Calculated properties

1. PbSiGe6C2 (space group Imm2), (1+1) SL: SevenNet-l3i5 (machine-learned potential) formation energy 0.39 eV per atom
2. NiPtAu2Ag4 (space group Pm), (1+1) SL: r2SCAN mean distance from Pt to its 12 nearest neighbours 2.813 Å, mean distance from Ni to its 12 nearest neighbours 2.799 Å
3. tiemannite (HgSe): r2SCAN shear modulus (Hill average) 13.71 GPa, Young's modulus (Hill average) 37.68 GPa, elastic constant C11 59.39 GPa, elastic constant C12 45.17 GPa, elastic constant C44 21.24 GPa, Poisson's ratio (Hill average) 0.374 [experiment: shear modulus 14.8 GPa (isotropic average of measured elastic constants), C11 69 GPa (0 K, 10 MHz ultrasonic pulse-echo), C12 51.9 GPa, C44 22 GPa (single crystal, 298 K), Poisson's ratio 0.361 (isotropic average of measured elastic constants)]
4. CoPdGe2 (space group P21/c), 2 + 2 superlattice: r2SCAN density 8.959 g/cm³, mean distance to the nearest neighbour 2.371 Å, lattice constant a 6.825 Å, lattice constant b 6.130 Å, lattice constant c 5.504 Å, β of the conventional cell 90.11 °
5. Au4CuIn (space group Cmmm): PBEsol density of states within about 0.4 eV of the Fermi level 0.286 states/eV per atom, highest zone-centre vibration of the computed cell 172.4 cm⁻¹
6. LaCoIn2Bi (space group P4/mmm): HSEsol volume 24.6 Å³ per atom
7. Cs2AuCuSe2 (space group C2/m): r2SCAN formation energy -0.89 eV per atom
8. TiNiIn (space group P6_3/mmc): r2SCAN density 7.824 g/cm³, mean distance to the nearest neighbour 2.626 Å, lattice constant a 4.456 Å, lattice constant c 5.465 Å, mean distance from Ni to its 11 nearest neighbours 2.787 Å
9. FeCoRuGe (space group P3m1), (3+3) SL: PBEsol+SOC net magnetic moment 1.19 μB per atom [experiment: FeCoRuGe (F-43m): saturation moment per atom 1.25 μB (5 K, isothermal magnetisation)]
10. TiFe2Ga (space group P4/mmm): r2SCAN (remark: doubtful: it relaxed to a cell whose proportions differ from the given one's by over 8%) elastic constant C13 62.05 GPa, elastic constant C33 259.1 GPa, elastic constant C44 78.79 GPa, highest zone-centre vibration of the computed cell 319.9 cm⁻¹, largest spin moment on one atom 2.215 μB, Poisson's ratio (Hill average) 0.241
11. hexagonal CdS: Stillinger-Weber (force field) shear modulus (Hill average) 41.72 GPa, Young's modulus (Hill average) 102.0 GPa, elastic constant C11 118.8 GPa, elastic constant C12 34.38 GPa, elastic constant C13 30.01 GPa, elastic constant C33 123.2 GPa [experiment: shear modulus 15 GPa, Young's modulus 42 GPa (hexagonal, polycrystal, 293 K), C11 85.8 GPa, C12 52.1 GPa (hexagonal (6mm), single crystal), C13 51 GPa, C33 91.83 GPa (wurtzite, single crystal, 300 K, adiabatic)]
12. PdRhAl4 (space group P4/nmm), (2+2) SL: MACE-MPA-0 (machine-learned potential) formation energy -0.64 eV per atom
13. Hg2SeS (space group P-4m2), 2 + 2 superlattice: r2SCAN bulk modulus 54 GPa
14. Ag2SiSTe2 (space group Cmc2_1): optB88-vdW theoretical band gap 0.61 eV
15. Zr2Rh (space group I4/mmm): PBEsol density of states within about 0.4 eV of the Fermi level 0.809 states/eV per atom
16. epsilon1-Cu3Ge: r2SCAN density of states within about 0.4 eV of the Fermi level 0.262 states/eV per atom
17. V2Cu2AlIn (space group P4/nmm), (2+2) SL: r2SCAN volume 14.3 Å³ per atom
18. YSi3 (space group Cmcm): r2SCAN formation energy -0.35 eV per atom
19. TaOF2 (space group P4/mmm): SCAN+rVV10 density of states within about 0.4 eV of the Fermi level 0.455 states/eV per atom
20. SnSb (space group Pmna), 4 + 4 superlattice: HSE06 density of states within about 0.4 eV of the Fermi level 0.419 states/eV per atom
21. Ca2Mn2SbAsH2 (space group P2_1/m), (2+2) SL: SCAN+rVV10 (remark: not the ground state; doubtful: the cells may be in different spin or electronic states, so their differences needn't come from the stated change) density of states within about 0.4 eV of the Fermi level 0.482 states/eV per atom, spin polarisation near the Fermi level 1.71 %, largest spin moment on one atom 3.253 μB
22. Ti2Ni2SiGe (space group P2_1/m), (2+2) SL: PBEsol formation energy -0.84 eV per atom
23. CoPb2 (space group I4/mcm): HSE06 density of states within about 0.4 eV of the Fermi level 0.484 states/eV per atom
24. Mn2CoAl (space group F-43m): PBEsol (remark: doubtful) net magnetic moment 0.50 μB per atom [experiment: net moment 0.482 μB/atom (on a polycrystal)]
25. Ag4Au2InSn (space group P3m1), (2+2) SL: r2SCAN density of states within about 0.4 eV of the Fermi level 0.303 states/eV per atom
26. Mg2C (space group Fm-3m): HSE06 volume 13.2 Å³ per atom
27. CdSiAsP (space group I212121), 1 + 1 superlattice: PBEsol volume 22.3 Å³ per atom
28. MnCu4ZnInGa (space group P4/mmm), (1+1) SL: MACE-MPA-0 (machine-learned potential) (remark: doubtful: it relaxed to a cell whose proportions differ from the given one's by over 8%) elastic constant C44 63.69 GPa, highest zone-centre vibration of the computed cell 217.9 cm⁻¹, Poisson's ratio (Hill average) 0.383, longitudinal speed of sound in a polycrystal 4.204 km/s, transverse speed of sound in a polycrystal 1.831 km/s, elastic Debye temperature 254.1 K
29. VRh3 (space group Pm-3m): vdW-DF3-opt2 volume 13.5 Å³ per atom [experiment: volume 13.55 Å³/atom (diffraction)]
30. Y10CP (space group R-3m), (1+1) SL: LDA (remark: doubtful: it includes the strain energy of another functional's geometry) formation energy -0.27 eV per atom
31. TiCoNiAl2 (space group Pm), (1+1) SL: PBEsol density of states within about 0.4 eV of the Fermi level 0.931 states/eV per atom, spin polarisation near the Fermi level -9.82 %, largest spin moment on one atom 0.641 μB
32. 2H-CuGaO2: r2SCAN volume 10.9 Å³ per atom [experiment: CuGaO2 (R-3m): volume 11.32 Å³/atom (diffraction)]